Computed values

1. rhombohedral ordered In0.75Ga0.25Se0.5S0.5 (R3m), uniaxial strain ε = +1.5% along [11-20]: r²SCAN+D3(BJ) ⟨ε⊥⟩ -0.412 %
2. orthorhombic intermetallic W2PtPd3 (Pmm2): r²SCAN V/N 14.9 Å^3/atom
3. rhombohedral cesium copper bismuth chloride (CsCu2BiCl6) (R-3): LDA heat of formation -1.10 eV/atom
4. orthorhombic intermetallic Ir2PtCu2Al3 (Cmm2): LDA V/N 13.2 Å^3/atom
5. fluorite-type CrO2: r²SCAN heat of formation -1.92 eV/atom; vs expt.: CrO2 (P42/mnm): formation enthalpy = -582.8 kJ/mol (298 K)
6. rhombohedral zirconium phosphide (Zr3P4) (R-3m): PBEsol V/N 19.1 Å^3/atom
7. monoclinic Cu2Sc2SO3 (Cm): r²SCAN harmonic mean of the directional hole effective masses 0.947 m₀
8. rhombohedral manganese hafnium fluoride (MnHfF6) (R-3): r²SCAN (remark: doubtful) conduction-band effective mass 1.81 m₀
9. rhombohedral CaGeF6 (R-3): r²SCAN (remark: doubtful: two programs disagree under PBEsol) unit-cell parameter a 5.294 angstrom; vs expt.: a = 5.41, c = 13.983 Å (powder X-ray diffraction)
10. cubic intermetallic ScNi5 (F-43m): r²SCAN V/N 12.0 Å^3/atom; vs expt.: ScNi5 (P6/mmm): volume = 12.34 Å³/atom (diffraction)
11. cubic mercury beryllium selenide (HgBe3Se4) (P-43m): PET-OMat-S (machine-learned potential) lowest Γ-point phonon frequency excluding acoustic modes (imaginary reported as negative) 58.47 cm-1
12. CaRhCoP2 (I-4m2): HSE06 (remark: doubtful: the cell's symmetry or starting geometry may have kept it from a lower structure) electronic DOS in a window of about ±0.2 eV centered on the Fermi energy 0.310 states/eV per atom, spin polarization near the Fermi level 14.18 %, maximum atom-resolved spin moment 1.522 Bohr magnetons
13. tetragonal intermetallic RuPt (P4/mmm), strained +4.5% in shear between [100] and [001]: GAM lowest Γ-point phonon frequency excluding acoustic modes (imaginary reported as negative) 157.8 cm-1
14. orthorhombic zirconium vanadium carbide (ZrV3C4) (Pmmm): PBEsol heat of formation -0.50 eV/atom
15. tetragonal Sr2CaBN3 (P4/mmm): BEEF-vdW harmonic mean of the directional hole effective masses 0.676 m₀
16. monoclinic ordered Mg2Ta0.5Nb0.5N3 (Cm): PBEsol (remark: without LO-TO splitting) highest-frequency Γ mode without LO–TO splitting 838 cm-1